Computed values

Formula; Symmetry; System; Functional; Remark; Formation energy [eV atom⁻¹]; measured
PbAtI; Cm; -; LDA; -; -0.83; -
YNiGa; P6_3/mmc; -; PET-OMat-S (machine-learned potential); -; -0.62; -
Sr2SiO4; I4/mmm; -; HSE06; -; -2.88; Sr2SiO4 (phase not stated): formation enthalpy -2304.5 kJ/mol (298 K)
TiCuAu; I4mm; -; HSE06; doubtful: it includes the strain energy of another functional's geometry; -0.30; -
CsRhSe2; P-3m1; -; r2SCAN; -; -0.81; -
Ni5In; Cmmm; -; PBEsol; -; -0.03; -
TiRuAuPt; Pmmm; -; BEEF-vdW; -; -0.40; -
In3Ga2Al2P7; R3m; -; HSE06; -; -0.47; -
Pd2Si3; P63/mmc; -; HSE06; -; -0.36; -
In2H2O2SeS; Pm; -; PBEsol; -; -0.99; -
Pb2HfSnO6; R3; -; MACE-MPA-0 (machine-learned potential); doubtful: it relaxed to a cell whose proportions differ from the given one's by over 8%; -2.14; -
AuCN; P6mm; -; rev-vdW-DF2; -; 0.36; -
Li3AsO4; I-42m; -; PBEsol; -; -1.96; Li3AsO4 (Pmn21): formation enthalpy -1702 kJ/mol (298 K, Barin's thermochemical tables)
Ga2B2P3Sb; R3m; -; PBEsol; -; -0.09; -
ScAuIn5; P4/mmm; -; PET-OMAD-S (machine-learned potential); -; -0.25; -
NiWSe4; P2/c; -; HSE06; doubtful: the reference from which the result counts may be unsound; -0.15; -
BaCd3O4; Cmmm; -; LDA; doubtful: it includes the strain energy of another functional's geometry; -1.48; -
YNiSiN; P4/nmm; -; PBEsol; -; -1.23; -
MgCd4S5; Imm2; -; PET-OMat-S (machine-learned potential); -; -0.80; -
Cs3RbCa4As2Sb2; I4mm; -; SevenNet-0+D3(BJ) (machine-learned potential); -; -0.81; -
ScAsO4; Pbcn; -; HSE06; -; -2.29; -
Ba2InO4; I4/mmm; -; PBEsol; -; -2.10; -
wurtzite CdO; -; -; RPA@r2SCAN; -; -1.18; CdO (NaCl structure, Fm-3m): formation enthalpy -61 kcal/mol
MoVS4; P-6m2; -; SCAN; doubtful: it includes the strain energy of another functional's geometry; -1.00; -
SrAl2O4; Pnma; -; PBEsol; -; -2.99; SrAl2O4 (SOL-A): formation enthalpy -559.4 kcal/mol (298 K)
SnHfO3; R3m; started as R3m; MS0; -; -2.66; -
In6P5Sb; C222; -; PBEsol; -; -0.16; -
ZnHfSiO5; C2/c; -; PBEsol; -; -2.71; -
Rh3Co; Pm-3m; -; HSE06; -; -0.10; -
KScSe2; P-3m1; -; PBEsol; -; -1.61; -
Ba2Ga2O5; C2/m; -; SevenNet-l3i5 (machine-learned potential); -; -2.20; -
B3GaP4; P3m1; -; PBEsol; -; -0.23; -